Simulation summary

crystal; symmetry; case; method; remark; result; measured
NbZn₂Ga; No. 123; -2.25% [100] uniaxial strain; DFT-r2SCAN; -; "c 4.007 Å; calculated density 8.217 g/cc; mean nearest-neighbour distance 2.721 Å; d_min(Ga–first shell) 2.721 Å; maximum distance from Ga to its first-shell neighbors 2.797 Å; avg. transverse strain εT 0.643 %"; -
BaCuGe₃; No. 42; -; DFT-r2SCAN; -; "c 10.20 Å; calculated density 6.563 g/cc; mean nearest-neighbour distance 2.709 Å; mean nearest-neighbour (NN) distance of copper for a coordination number of 5 2.535 Å"; -
geikielite (MgTiO3); R-3; +1% biaxial strain in the (11-20) plane; DFT-r2SCAN; -; "c 14.02 Å; calculated density 3.850 g/cc; mean nearest-neighbour distance 1.902 Å; d_min(O–first shell) 1.860 Å; maximum distance from O to its first-shell neighbors 2.177 Å; strain along the (112̄0) plane normal -0.683 %"; unstrained MgTiO3 (geikielite, R-3): a = 5.054, c = 13.905 Å (powder, 298 K, after cooling from 890 C, X-ray diffraction), density 3.895 g/cm³
NiAs-type ScTe; P63/mmc; -1.5% uniaxial strain along [11-20]; DFT-r2SCAN; -; "c 6.974 Å; calculated density 5.625 g/cc; mean nearest-neighbour distance 2.940 Å; d_min(Te–first shell) 2.940 Å; maximum distance from Te to its first-shell neighbors 2.949 Å"; "unstrained ScTe (NiAs type, P63/mmc): a = 4.12, c = 6.748 Å; unstrained ScTe (hexagonal, P63/mmc): density 5.65 g/cm³ (298 K)"
Ag₂CdGeS₄; No. 121; +2% [100] uniaxial strain; DFT-HSE06; -; "c 11.70 Å; calculated density 4.705 g/cc; mean nearest-neighbour distance 2.359 Å; d_min(S–first shell) 2.235 Å; maximum distance from S to its first-shell neighbors 2.577 Å; avg. transverse strain εT -0.821 %"; unstrained Ag2CdGeS4 (orthorhombic): density 4.827 g/cm³ (calculated from X-ray cell)
Cs₂MgI₂Cl₂; No. 139; -0.75% [100] uniaxial strain; DFT-r2SCAN; -; "c 18.56 Å; calculated density 3.905 g/cc; mean nearest-neighbour distance 2.987 Å; d_min(Cl–first shell) 2.638 Å; maximum distance from Cl to its first-shell neighbors 2.669 Å; avg. transverse strain εT 0.253 %"; -
TlCdRhCl₆; No. 149; biaxial ε∥ = -1%, (101̄0) plane; DFT-HSE06; -; "c 7.036 Å; calculated density 4.029 g/cc; mean nearest-neighbour distance 2.471 Å; d_min(Tl–first shell) 3.210 Å; maximum distance from Tl to its first-shell neighbors 3.244 Å; strain along the (101̄0) plane normal 0.840 %"; -
KClF2; R-3m; -; DFT-r2SCAN; doubtful: two programs disagree under PBEsol; c 16.80 Å; -
ordered Mg₀.₅Zn₀.₅O; No. 129; +3% [100] uniaxial strain; DFT-r2SCAN; -; "c 8.368 Å; calculated density 5.221 g/cc; mean nearest-neighbour distance 2.081 Å; d_min(O–first shell) 2.070 Å; maximum distance from O to its first-shell neighbors 2.151 Å; avg. transverse strain εT -0.699 %"; -
rhombohedral perovskite potassium niobate; -; biaxial ε∥ = +1.6%, (112̄0) plane; DFT-r2SCAN; -; "c 7.097 Å; calculated density 4.492 g/cc; mean nearest-neighbour distance 2.060 Å; d_min(K–first shell) 2.767 Å; maximum distance from K to its first-shell neighbors 2.986 Å; strain along the (112̄0) plane normal -0.924 %"; unstrained KNbO3 (perovskite type): density 4.62 g/cm³ (X-ray cell volume)
ordered Cs₀.₅Rb₀.₅SnF₃; No. 38; -; DFT-PBEsol; doubtful; c 15.74 Å; -
NaLaHfSnO₆; No. 146; -; DFT-PBEsol; doubtful; c 13.93 Å; -
Li₂CdSnBr₆; No. 146; biaxial ε∥ = -1.5%, (101̄0) plane; DFT-HSE06; -; "c 19.06 Å; calculated density 4.375 g/cc; mean nearest-neighbour distance 2.717 Å; d_min(Cd–first shell) 2.746 Å; maximum distance from Cd to its first-shell neighbors 2.853 Å; strain along the (101̄0) plane normal 1.510 %"; -
SrCu2; P6/mmm; -; DFT-PBEsol; doubtful; c 4.140 Å; -
CuAl2-type Ta₂Ni; No. 140; biaxial ε∥ = +1%, (100) plane; DFT-r2SCAN; -; "c 4.891 Å; calculated density 14.91 g/cc; mean nearest-neighbour distance 2.563 Å; d_min(Ta–first shell) 2.622 Å; maximum distance from Ta to its first-shell neighbors 3.320 Å; strain along the (100) plane normal -0.926 %"; unstrained Ta2Ni (I4/mcm): a = 6.216, c = 4.872 Å (diffraction)
Sr₂Cr₂OSe₂F₂; No. 139; under 12 GPa; DFT-r2SCAN; doubtful: two programs disagree under PBEsol; c 16.93 Å; -
Na₂MoBr₆; No. 148; -3% [112̄0] uniaxial strain; r²SCAN+rVV10; -; "c 17.98 Å; calculated density 4.090 g/cc; mean nearest-neighbour distance 2.621 Å; d_min(Br–first shell) 2.545 Å; maximum distance from Br to its first-shell neighbors 2.957 Å; avg. transverse strain εT 0.970 %"; -
NiAs-type SnCu; -; biaxial ε∥ = +1.2%, (101̄0) plane; DFT-r2SCAN; -; "c 5.073 Å; calculated density 8.048 g/cc; mean nearest-neighbour distance 2.619 Å; d_min(Sn–first shell) 2.702 Å; maximum distance from Sn to its first-shell neighbors 2.706 Å; strain along the (101̄0) plane normal -1.233 %"; unstrained SnCu (NiAs type, P63/mmc): a = 4.198, c = 5.096 Å
ordered ZnSe₀.₂₅S₀.₅Te₀.₂₅; No. 82; biaxial ε∥ = -1%, (100) plane; DFT-r2SCAN; -; "c 11.14 Å; calculated density 4.978 g/cc; mean nearest-neighbour distance 2.388 Å; d_min(S–first shell) 2.339 Å; maximum distance from S to its first-shell neighbors 2.357 Å; strain along the (100) plane normal 1.142 %"; -
HgSbP; No. 8; -; rVV10; doubtful; c 7.342 Å; -
Cs₃F₂Br; No. 164; biaxial ε∥ = -3%, (101̄0) plane; DFT-r2SCAN; -; "c 10.96 Å; calculated density 4.461 g/cc; mean nearest-neighbour distance 3.084 Å; d_min(Cs–first shell) 2.999 Å; maximum distance from Cs to its first-shell neighbors 3.100 Å; strain along the (101̄0) plane normal 3.513 %"; -
tantalum pentoxide; No. 59; -; rVV10; doubtful; c 3.900 Å; -
ordered In₂.₅Ga₀.₅S₄; No. 82; +2% [110] uniaxial strain; DFT-r2SCAN; -; "c 7.839 Å; calculated density 4.521 g/cc; mean nearest-neighbour distance 2.467 Å; d_min(Ga–first shell) 2.322 Å; maximum distance from Ga to its first-shell neighbors 2.322 Å; avg. transverse strain εT -0.492 %"; -
W₅Mo₄; No. 139; biaxial ε∥ = -1%, (100) plane; DFT-r2SCAN; -; "c 3.130 Å; calculated density 15.43 g/cc; mean nearest-neighbour distance 2.724 Å; d_min(Mo–first shell) 2.723 Å; maximum distance from Mo to its first-shell neighbors 2.727 Å; strain along the (100) plane normal 0.695 %"; -